{"compound": "Ti4CN3", "space_group": "Cmmm", "system": "(100) in-plane biaxial strain of +0.5%", "method": "DFT-PBE", "lattice constant a [Å]": 6.025, "lattice constant b [Å]": 8.581, "lattice constant c [Å]": 3.029, "density [g/cm³]": 5.206, "mean distance to the nearest neighbour [Å]": 2.129, "shortest distance from C to its first shell of neighbours [Å]": 2.121}
{"compound": "Ru2BSb", "space_group": "P21", "method": "SevenNet-l3i5 (machine-learned potential)", "remark": "without LO-TO splitting", "highest zone-center phonon [cm-1]": 557}
{"compound": "Sn2SSe", "space_group": "Pmm2", "method": "DFT-PBE", "volume [Å³/atom]": 27.4}
{"compound": "Ga2AlN3", "space_group": "P3m1", "system": "+3% uniaxial strain along [11-20], other dimensions held", "method": "DFT-PBE", "calculated smallest direct gap [eV]": 2.327, "measured": "Ga2AlN3 (alloy, P63mc): band gap 4.09 eV (film, photoluminescence peak)"}
{"compound": "BiSb5Te9", "system": "sheet", "method": "DFT-PBE", "hole mass (harmonic mean over directions) [m_e]": 0.549}
{"compound": "RbSr3AsSe2", "space_group": "P4/mmm", "system": "(001) in-plane biaxial strain of -2%", "method": "revPBE", "density of states within about 0.2 eV of the Fermi level [states/eV per atom]": 0.209}
{"compound": "CrP", "space_group": "P63/mmc", "method": "DFT-PBE", "density of states within about 0.2 eV of the Fermi level [states/eV per atom]": 0.594, "mean Fermi velocity [10⁵ m/s]": 3.630}
{"compound": "NiAs-type chromium monoarsenide", "space_group": "P63/mmc", "method": "DFT-PBE", "density of states within about 0.2 eV of the Fermi level [states/eV per atom]": 0.582, "mean Fermi velocity [10⁵ m/s]": 3.861, "spin polarisation near the Fermi level [%]": 22.90, "largest spin moment on one atom [μB]": 2.261, "measured": "CrAs (MnP type, Pnma): ordered moment 1.67 μB (for Cr, double-helix order)"}
{"compound": "TaPtAl2", "space_group": "I4/mmm", "method": "DFT-PBEsol", "calculated band gap [eV]": 0.00}
{"compound": "SrRuO3", "space_group": "I4/mcm", "method": "DFT-PBEsol", "density of states within about 0.2 eV of the Fermi level [states/eV per atom]": 0.544, "spin polarisation near the Fermi level [%]": -18.08, "largest spin moment on one atom [μB]": 0.848, "measured": "SrRuO3 (perovskite, Pnma): ordered moment 1.4 μB (for Ru, neutron diffraction)"}
{"compound": "SnGeBi4Se8", "system": "sheet", "method": "DFT-r2SCAN", "remark": "doubtful", "ionization potential [eV]": 5.84}
{"compound": "V3CB2", "space_group": "Amm2", "method": "DFT-r2SCAN", "formation energy [eV/atom]": -0.36}
{"compound": "LuNiFeO4", "space_group": "R3m", "system": "(0001) in-plane biaxial strain of +1.2%", "method": "DFT-PBE", "lattice constant a [Å]": 3.460, "lattice constant c [Å]": 24.19, "density [g/cm³]": 7.022, "mean distance to the nearest neighbour [Å]": 1.966, "shortest distance from Ni to its first shell of neighbours [Å]": 1.967, "longest distance from Ni to its first shell of neighbours [Å]": 2.166}
{"compound": "Hf4C3N", "space_group": "Pm-3m", "system": "(001) in-plane biaxial strain of +2.4%", "method": "DFT-PBE", "density of states within about 0.2 eV of the Fermi level [states/eV per atom]": 0.182, "energy relative to the unstrained cell [meV/atom]": 24.10, "mean in-plane stress, positive in tension [GPa]": 12.50}
{"compound": "PbGe4S5", "space_group": "I4/mmm", "method": "DFT-PBE", "volume [Å³/atom]": 22.2}
{"compound": "cubic barium metatitanate", "space_group": "Pm-3m", "method": "DFT-HSE06", "calculated band gap [eV]": 3.19, "measured": "band gap 3.41 eV (thermal gap from high-temperature equilibrium conductivity (above 600 C), conductivity minimum vs PO2)"}
{"compound": "Ti2PtNiSi2", "space_group": "Pmn21", "method": "DFT-PBEsol", "volume [Å³/atom]": 13.7}
{"compound": "Bi3NiO6", "space_group": "P31c", "method": "DFT-r2SCAN", "magnetic moment [μB/atom]": 0.30}
{"compound": "Co2NiSi6", "space_group": "P-3m1", "system": "external pressure of 8 GPa", "method": "DFT-PBEsol", "density of states within about 0.2 eV of the Fermi level [states/eV per atom]": 0.210}
{"compound": "Nb2CN", "space_group": "R-3m", "method": "DFT-r2SCAN", "lowest optical phonon at the zone centre (negative if imaginary) [cm⁻¹]": 164.8}
{"compound": "magnesium tin nitride", "space_group": "R3m", "system": "(11-20) in-plane biaxial strain of +3%", "method": "DFT (LDA)", "volume [Å³/atom]": 14.6}
{"compound": "monoclinic disilver carbonate", "system": "-2.4% strain applied along the [010] axis", "method": "WC", "remark": "doubtful", "hole mass (harmonic mean over directions) [m_e]": 1.189}
{"compound": "GaAl3As3Sb", "space_group": "Imm2", "method": "DFT-PBEsol", "volume [Å³/atom]": 24.4}
{"compound": "PbHfO2S", "space_group": "P4/mmm", "system": "external pressure of 9 GPa", "method": "DFT-PBEsol", "volume [Å³/atom]": 16.0}
{"compound": "ordered Hf0.25Ti0.75O2", "space_group": "Amm2", "method": "DFT-PBEsol", "formation energy [eV/atom]": -3.19}
{"compound": "HfTiZr2S8", "space_group": "C2/m", "method": "DFT-PBE", "lattice constant a [Å]": 12.39, "lattice constant b [Å]": 7.394, "lattice constant c [Å]": 7.178, "density [g/cm³]": 4.043, "mean distance to the nearest neighbour [Å]": 2.500, "β of the conventional cell [°]": 123.8}
{"compound": "Al3P2As", "space_group": "P3m1", "method": "GFN1-xTB (tight binding)", "volume [Å³/atom]": 21.5}
{"compound": "CsRbPdHgI6", "space_group": "P42/mmc", "method": "DFT-PBE", "volume [Å³/atom]": 44.6}
{"compound": "nickelous fluoride", "system": "two-dimensional structure", "method": "DFT-PBEsol", "largest spin moment on one atom [μB]": 1.677}
{"compound": "NiAs-type manganese monotelluride", "method": "DFT-PBE", "remark": "not the ground state", "density [g/cm³]": 6.608, "mean distance to the nearest neighbour [Å]": 2.856, "lattice constant a [Å]": 4.229, "lattice constant c [Å]": 5.924, "mean distance from the Mn site to its 8 nearest neighbours [Å]": 2.882, "measured": "density 6 g/cm³ (hexagonal, 298 K), a = 4.143 Å (α, NiAs type, 293 K)"}
{"compound": "VPdNi", "space_group": "Imm2", "method": "PET-OMat-S (machine-learned potential)", "bulk modulus [GPa]": 190}
{"compound": "FeNi2O4", "space_group": "Fd-3m", "system": "(001) in-plane biaxial strain of +1.5%", "method": "r2SCAN+rVV10", "remark": "doubtful", "calculated band gap [eV]": 0.00}